{"formula": "S2 Se2 Ti1 V1", "sg": "P-3m1, No. 164", "xc": "rVV10", "net magnetic moment μ [Bohr magnetons per atom]": 0.13}
{"formula": "Cd1 Se4 Zn1", "sg": "P2_1/c, No. 14", "xc": "PBEsol", "m_e* [m_0]": 0.27}
{"formula": "Au1 Cl3", "sg": "P2_1/c, No. 14", "case": "(001)-plane biaxial strain: -0.5%", "xc": "HSE06+D3", "volume per atom [Å³/atom]": 28.4, "measured": "unstrained Au1 Cl3 (P21/c): volume 26.81 Å³/atom (diffraction)"}
{"formula": "Ge1 Se2", "sg": "P2_1/c, No. 14", "xc": "PBE0", "calculated E_g^dir [eV]": 3.433}
{"formula": "MnRh", "sg": "Pm-3m", "case": "spins parallel", "xc": "EV93", "net magnetic moment μ [Bohr magnetons per atom]": 2.05}
{"formula": "corundum-type In2S3", "case": "under uniaxial strain of +0.75% in the [0001] direction", "xc": "PBEsol", "m_e* [m_0]": 0.07}
{"formula": "Hf5 W4", "sg": "I4/mmm, No. 139", "xc": "r2SCAN", "calculated E_g [eV]": 0.00}
{"formula": "S3 Sn1 Sr1", "sg": "Pm-3m, No. 221", "xc": "PBEsol", "volume per atom [Å³/atom]": 24.7}
{"formula": "Ni2AgSn6", "sg": "C2/m", "case": "+1.5% biaxial strain in the (001) plane", "xc": "r2SCAN", "mean density of states in a window of roughly ±0.2 eV centred on E_F [states/eV per atom]": 0.453, "energy relative to the unstrained structure [meV per atom]": 1.738, "average in-plane normal stress (+ tensile, − compressive) [GPa]": 0.865}
{"formula": "O8 Sn3 Zr1", "sg": "Cm, No. 8", "xc": "MACE-MPA-0 (machine-learned potential)", "volume per atom [Å³/atom]": 14.7}
{"formula": "B1 C1 Co1 Sc1", "sg": "Pmc2_1, No. 26", "xc": "r2SCAN+rVV10", "volume per atom [Å³/atom]": 10.9}
{"formula": "Cd3ZnS2Se2", "sg": "R-3m", "xc": "N12", "remark": "doubtful: it includes the strain energy of another functional's geometry", "heat of formation [eV per atom]": -0.37}
{"formula": "Cl8 K1 Na1 Tl2", "sg": "I-4, No. 82", "case": "under uniaxial strain of -2% in the [100] direction", "xc": "r2SCAN", "remark": "doubtful", "direction-averaged hole mass m_h (harmonic mean) [m_0]": 2.152}
{"formula": "Co4 Fe1 Pd1", "sg": "P6/mmm, No. 191", "xc": "HISS", "calculated E_g [eV]": 0.00}
{"formula": "Al1 B5 V4", "sg": "Amm2, No. 38", "case": "at p = 1.5 GPa", "xc": "OFR2", "mean density of states in a window of roughly ±0.2 eV centred on E_F [states/eV per atom]": 0.466}
{"formula": "Nb2 S1 Se1 Te2", "sg": "P3m1, No. 156", "case": "constrained to the Mo2SSeTe2 lattice", "xc": "rVV10", "mean density of states in a window of roughly ±0.4 eV centred on E_F [states/eV per atom]": 0.919}
{"formula": "As1 Te3 Tl3", "sg": "R3m, No. 160", "xc": "PBEsol", "remark": "without LO-TO splitting", "ω_max(Γ) [cm^-1]": 186}
{"formula": "Cs2PbF2Br2Cl2", "sg": "Fmmm", "xc": "r2SCAN", "m_e* [m_0]": 0.59}
{"formula": "Ba2 Pb1 Te3", "sg": "P-3m1, No. 164", "xc": "r2SCAN", "volume per atom [Å³/atom]": 40.9}
{"formula": "Mo3 Pt1 S7 Te1", "sg": "Pm, No. 6", "xc": "OFR2", "mean density of states in a window of roughly ±0.4 eV centred on E_F [states/eV per atom]": 0.150}
{"formula": "Ta2Ir5Co", "sg": "Amm2", "case": "-1% biaxial strain in the (001) plane", "xc": "PBEsol", "volume per atom [Å³/atom]": 14.1}
{"formula": "Ba2 Mn1 O2 S1 Se1 Zn1", "sg": "P3m1, No. 156", "case": "ferromagnetic", "xc": "mTASK", "net magnetic moment μ [Bohr magnetons per atom]": 0.62}
{"formula": "Se4 V2 Zn1", "sg": "C2/m, No. 12", "case": "(001)-plane biaxial strain: +0.5%", "xc": "LDA", "mean density of states in a window of roughly ±0.2 eV centred on E_F [states/eV per atom]": 0.535}
{"formula": "Li3N", "sg": "Pm-3m", "xc": "PBEsol", "strong-absorption onset (α = 10 μm⁻¹) [eV]": 2.367, "reflectance at 589 nm [%]": 24.53, "refractive index at a wavelength of 589 nm": 2.920, "k at 589 nm": 0.330, "refractive index at a wavelength of 193 nm": 0.651, "k at 193 nm": 1.015, "measured": "Li3N (P6/mmm): refractive index 2.12 (at 589 nm, only one index listed)"}